LiCuGe in Cmcm
functional: DFT-r2SCAN
density: 5.60 g/cm³
states at Fermi level: 0.241 per eV per atom

ZrNbN3 in R-3
functional: DD-r²SCANH with spin-orbit coupling
calculated band gap: 2.34 eV

CsCl-type LaMg
functional: DFT-PBE
shear modulus: 21 GPa
Young's modulus: 53 GPa

BiAl4Se5 in Pmm2
functional: r²SCAN+rVV10
net magnetic moment: 0.00 μB/atom

NaIn4Br5 in Amm2
functional: r²SCAN+rVV10
formation energy: -0.89 eV/atom

ZrCl2 in C2/m
functional: r²SCAN+D4
volume: 24.3 Å³/atom
expt.: ZrCl2 (R3m): volume 21.33 Å³/atom (diffraction)

Sr2FeRuO6 in I4/m
functional: r²SCAN+U
density: 5.89 g/cm³
energy above competing phases: -59 meV/atom

KTaF6 in Cmcm
functional: DFT-PBE
density: 2.51 g/cm³
energy above competing phases: 12 meV/atom
cohesive energy: 5.27 eV/atom

CrCl3 in R-3c
functional: DFT-r2SCAN
formation energy: -1.40 eV/atom
expt.: CrCl3 (phase not stated): formation enthalpy -132 kcal/mol (298 K)

Mn2O(PO4) in C2/c
functional: DFT-r2SCAN
largest atomic moment: 4.13 μB
magnetisation: 0.00 T
lead of parallel spins over the best other order: -56 meV per magnetic atom

LaAu2 in P-62m
functional: DFT-r2SCAN
formation energy: -0.86 eV/atom

tetragonal Mo2B
functional: DFT-r2SCAN
density: 9.24 g/cm³
cohesive energy: 6.14 eV/atom
states at Fermi level: 0.66 per eV per atom
expt.: density 9.31 g/cm³ (tetragonal, theoretical density)

DyCu2Ge2 in I4/mmm
functional: DFT-PBE
density: 8.48 g/cm³
energy above competing phases: -34 meV/atom
states at Fermi level: 0.24 per eV per atom

Be11C4N2 in Amm2
functional: DFT-HSE06
calculated band gap: 1.78 eV

Be6Ti5N9 in R-3m
functional: DFT-r2SCAN
net magnetic moment: 0.00 μB/atom

Tl2LuYO4 in P3m1
functional: DD-r²SCANH with spin-orbit coupling
calculated band gap: 2.97 eV

CuNiO(PO4) in C2/m
functional: DFT-r2SCAN
volume: 11.2 Å³/atom

Hf2Os5B2 in P4/mmm
functional: DFT-r2SCAN
formation energy: -0.23 eV/atom

GaCrVO4 in Imma
functional: r²SCAN+U
volume: 10.4 Å³/atom

LiSrLuTe3 in Cmcm
functional: r²SCAN+rVV10
formation energy: -1.62 eV/atom

KHgPb in P6_3/mmc
functional: DFT-r2SCAN
net magnetic moment: 0.00 μB/atom

BaPbHf2O6 in R3m
functional: DFT-PBE
net magnetic moment: 0.00 μB/atom

GdPd2Ge2 in I4/mmm
functional: DFT-r2SCAN
volume: 18.4 Å³/atom

Lu3UN4 in I4/mmm
functional: DFT-r2SCAN
density: 12.48 g/cm³
energy above competing phases: 32 meV/atom
cohesive energy: 6.60 eV/atom
states at Fermi level: 0.32 per eV per atom

NaSr2LaTe4 in P2/m
functional: DFT-r2SCAN
density: 4.87 g/cm³
energy above competing phases: 25 meV/atom
cohesive energy: 4.04 eV/atom

FeB-type TiSi
functional: DFT-PBE
net magnetic moment: 0.00 μB/atom

zircon-type ScVO4
functional: DFT-HSE06
calculated least direct gap: 4.17 eV
expt.: optical gap 3.49 eV (77 K, lowest band of the luminescence excitation spectrum)

ThRu2 in P6_3/mmc
functional: DFT-PBEsol
net magnetic moment: 0.00 μB/atom

normal spinel ZnFe2O4
functional: r²SCAN+U
density: 5.31 g/cm³
energy above competing phases: 0 meV/atom
expt.: density 5.33 g/cm³ (spinel, X-ray density)

KLaRe2O6 in Pmma
functional: DFT-r2SCAN
formation energy: -2.21 eV/atom

Mn2OF2 in I-42d
functional: r²SCAN+U
density: 4.45 g/cm³
energy above competing phases: 26 meV/atom

UIr3B2 in P6/mmm
functional: DFT-r2SCAN
density: 17.11 g/cm³
energy above competing phases: -22 meV/atom
cohesive energy: 7.15 eV/atom
states at Fermi level: 0.36 per eV per atom